Computed values

1. ordered Hf0.75Zr0.25 (Imm2): GGA-PBE cell volume per atom 22.7 Å³ per atom
2. Ge2SiC (P3m1), neutral vacant Ge site (next to 3 Ge and 1 Si), 32 atoms/cell: PBE+D3(BJ) near-Fermi-level density of states (DOS, window half-width ≈ 0.4 eV) 0.153 states/eV per atom
3. TiO2 (010) (Pnma), film thickness 7.4 Å: RPBE+U conduction band minimum below the vacuum level 3.59 eV; vs measured: TiO2 (rutile, P42/mnm): electron affinity = 4 eV
4. BaMoS4 (I41/a), (001) surface, 8.1 Å film: r²SCAN calculated direct band gap 1.632 eV
5. alpha-cristobalite GeO2 (001) (P41212), film thickness 7.3 Å: GGA-PBEsol (remark: doubtful: it includes the strain energy of another functional's geometry) surface energy σ 1.53 J/m^2
6. SrMg (Pm-3m): GGA-PBE near-Fermi-level density of states (DOS, window half-width ≈ 0.2 eV) 0.904 states/eV per atom, average vF 4.698 10⁵ m/s
7. Zr3AlN (Cmcm), neutral Al-on-Zr antisite (15-fold site), 30-atom cell: GGA-PBE near-Fermi-level density of states (DOS, window half-width ≈ 0.4 eV) 0.600 states/eV per atom
8. ZnGaAl (0001) (R-3m), film thickness 20.6 Å: GGA-PBEsol nearest-neighbor distance averaged over all atoms 2.557 Å, film thickness (nucleus to nucleus) 18.51 Å, minimum atomic pair distance r_min 2.502 Å
9. In2PSb (P3m1), neutral Sb-on-In antisite (next to 1 P and 3 Sb), 36-atom cell: HSE largest atomic spin magnetic moment 0.023 μB
10. LuTaO4 (I41/amd): GGA-PBE C44 16.97 GPa, Γ-point frequency of the computational cell's topmost phonon branch 909.2 cm^-1, Poisson's ratio (Voigt–Reuss–Hill average) 0.378, vL (polycrystal) 4.743 km/s, polycrystalline transverse sound velocity 2.098 km/s, Debye temperature from elastic constants 290.3 K
11. Al6AsP2Sb3 (010) (Cm), film thickness 12.4 Å: GGA-PBE (remark: doubtful: it includes the strain energy of another functional's geometry) surface energy σ 0.57 J/m^2
12. SnO2 (P63mc), freestanding sheet, 2-layer slab: HSE06@PBE calculated direct band gap 4.265 eV; vs measured: bulk SnO2 (rutile, P42/mnm): band gap = 3.8 eV (powder, UV-vis-NIR diffuse reflectance)
13. ScGaAlN3 (P3m1), neutral vacant Ga site, 24 atoms/cell: GGA-PBE (remark: doubtful: the moment doesn't fit the electron count, so bands are partly filled on this k-mesh) total spin moment per cell 1.739 μB, largest atomic spin magnetic moment 0.192 μB
14. orthorhombic PdS2 (010) (Pbca), film thickness 5.6 Å: GGA-PBEsol valence band maximum below the vacuum level 5.56 eV
15. monoclinic Ga2O3 (100), film thickness 17.9 Å: MACE-MPA-0 (machine-learned potential) surface energy σ 0.44 J/m^2
16. wurtzite BP (10-10), film thickness 13.8 Å: r²SCAN valence band maximum below the vacuum level 5.08 eV
17. CdSiS3 (P3m1): PBE+D3(BJ) length of lattice vector a 3.461 Å, c-axis length 9.178 Å, ρ_calc 4.129 g/cm^3, nearest-neighbor distance averaged over all atoms 2.417 Å, avg. interlayer spacing 9.178 Å
18. Bi3SbSeS2Te3 (Cm): PBE+D3 electron band mass 0.15 m_e
19. Na3AsS4 (I-43m), (001) surface, 10.5 Å film: GGA-PBEsol surface energy σ 0.30 J/m^2
20. ordered Zr0.5Ti0.5Se2, substitutional Cl on the Se site (next to 2 Ti and 1 Zr) in a sheet, 1/24 substitution: PET-OMat-S (machine-learned potential) substitutional energy -1.18 eV
21. ScInAl2O6 (R3): PW91 cell volume per atom 10.3 Å³ per atom
22. BeF2 (P6222), (10-11) surface, 13.3 Å film: PBE+D3(BJ) valence band maximum below the vacuum level 8.87 eV
23. Sr2ZrTiO6 (Fm-3m): r²SCAN ρ_calc 5.228 g/cm^3, nearest-neighbor distance averaged over all atoms 2.143 Å, length of lattice vector a 8.049 Å, average distance between Sr and its 12 nearest neighbours 2.846 Å
24. InAlPSb (Pm), Ge substituting for Sb (next to 3 Al and 1 In), 25% Ge: DFT-LDA length of lattice vector a 7.352 Å, b-axis lattice constant 4.107 Å, c-axis length 7.317 Å, average of the 4 shortest interatomic distances from the doping site 2.512 Å, volumetric strain based on volume per atom -3.079 %
25. CoCuAl2 (110) (P4/mmm), film thickness 4.0 Å: SevenNet-0 (machine-learned potential) surface energy σ 1.51 J/m^2
26. TaVRu2 (110) (P4/mmm), film thickness 10.3 Å: GGA-PBEsol vacuum work function 4.73 eV
27. Ge3C (P2/m): GFN1-xTB (tight binding) near-Fermi-level density of states (DOS, window half-width ≈ 0.4 eV) 0.192 states/eV per atom
28. GaN, neutral Ga-on-N antisite defect, +0.75% biaxial strain in the (0001) plane, 36-atom supercell: GGA-PBE total spin moment per cell 1.929 μB
29. Al12As9SbP2 (Pm): DFT-LDA hole effective mass (harmonic mean over directions) 0.246 m_e
30. bcc Ni: GGA-PBE total magnetic moment per atom 0.52 μB per atom; vs measured: Ni (bcc, Im-3m): saturation moment per atom = 0.52 μB (film under 3.5 nm thick on GaAs(001))
31. L12 LaPd3 (111), film thickness 9.6 Å: GGA-PBE near-Fermi-level density of states (DOS, window half-width ≈ 0.2 eV) 0.356 states/eV per atom
32. delta-WN (P-6m2), O substituting for N, under +0.8% of biaxial strain in the (0001) plane, 5.56% O: GGA-PBEsol length of lattice vector a 2.866 Å, c-axis length 2.897 Å, average of the 6 shortest interatomic distances from the doping site 2.313 Å, volumetric strain based on volume per atom 1.025 %